First-principles data

formula, symmetry, case, expt., method, remark, result
NbTaN, Cm, biaxially strained by +1.6% in the (001) plane, -, DFT (PBE), -, theoretical VBM–CBM gap 0.00 eV
PtZrGe, F4̄3m, -, -, DFT (LDA), -, directional harmonic mean hole mass ⟨1/mh*⟩⁻¹ 0.364 m₀
AlGa₅As₆, Cm, -, -, DFT (PBEsol), -, ΔHf -0.33 eV per atom
ordered PbS₀.₅Se₀.₅, -, isolated sheet, -, r²SCAN+rVV10, -, average in-plane Young's modulus of the sheet 39.58 N/m
NaAuRe2O8, I-4, -, -, DFT (PBEsol), -, a-axis length 5.398 Å; c lattice constant 11.28 Å; calculated density 7.281 g cm⁻³; average nearest-neighbor distance 1.860 Å
Zn₂Na₂CSe, P4mm, [110] axis strained uniaxially by +3%, -, DFT (PBEsol), doubtful, directional harmonic mean hole mass ⟨1/mh*⟩⁻¹ 0.758 m₀
Hf2ZrTiO8, C222, +1% biaxial strain in the (001) plane, -, DFT (r2SCAN), -, theoretical minimum vertical band gap 3.452 eV
AlSb, R3̄m, under 2 GPa, AlSb (F-43m) at ambient pressure: volume = 28.86 Å³/atom (diffraction), DFT (r2SCAN), -, mean atomic volume 21.9 Å3/atom
Ta₂W₂Ti, Cm, [001] axis strained uniaxially by -3.6%, -, DFT (PBE), -, maximum first-shell W–neighbour separation r_max 3.321 Å; avg. transverse strain εT 1.240 %
Fe3Co5, Pmm2, +0.75% uniaxial strain along [001], -, MACE-MPA-0 (machine-learned potential), -, E_strain 0.439 meV/atom; uniaxial stress (tension positive) 1.615 GPa
GaSBr, -, "isolated sheet, +0.5% in-plane biaxial strain", -, DFT (PBEsol), doubtful, electron effective mass m* 0.65 m₀
ordered In₀.₅Al₀.₅N, P6̄m2, -, "In0.5Al0.5N (alloy, wurtzite, P63mc): optical gap = 2.56 eV (film, sputtered on sapphire, degenerate n-type 10^20-10^21 cm-3, Burstein-Moss shifted)", DFT (PBE), -, theoretical VBM–CBM gap 0.66 eV
cubic InAs, F4̄3m, biaxially strained by -1% in the (001) plane, unstrained InAs (F-43m): volume = 27.79 Å³/atom (diffraction), PET-OMat-S (machine-learned potential), -, mean atomic volume 29.4 Å3/atom
GaInScN₃, P3m1, biaxially strained by -0.8% in the (101̄0) plane, -, DFT (PBEsol), doubtful, electron effective mass m* 0.38 m₀
InSbS₂, P6̄m2, -, -, DFT (PBE), -, mean atomic volume 28.3 Å3/atom
InGa5N6, P31m, "+2% biaxial strain in the (10-10) plane, other dimensions held", -, HSE06@PBE, -, theoretical minimum vertical band gap 2.235 eV